Calculated properties

DFT-r2SCAN gives TiTaNbRh (space group F-43m) a titanium 3d density of states at the Fermi energy per eV per titanium atom of 0.73, a tantalum 5d density of states at the Fermi energy per eV per tantalum atom of 0.46, a niobium 4d density of states at the Fermi energy per eV per niobium atom of 1.50 and a rhodium 4d density of states at the Fermi energy per eV per rhodium atom of 0.63.

DFT-r2SCAN gives BaPtIn2 (space group Cmcm) a L* value of 77, an a* value of 2, a CIELAB yellow-blue coordinate b* of 2 and a CIELAB chroma of 3.

r²SCAN+U predicts that CaFeF6 (space group P-1) has a magnetic moment at the Fe site of 3.29 μB.

DFT-r2SCAN predicts that Mn2VGa (space group Fm-3m) has a saturation magnetization of 0.93 T and a DOS spin polarization at EF of -5 %. Measurements on Mn2VGa (Fm-3m) find a saturation moment per atom of 0.45 μB (polycrystal, 5 K, SQUID VSM magnetisation).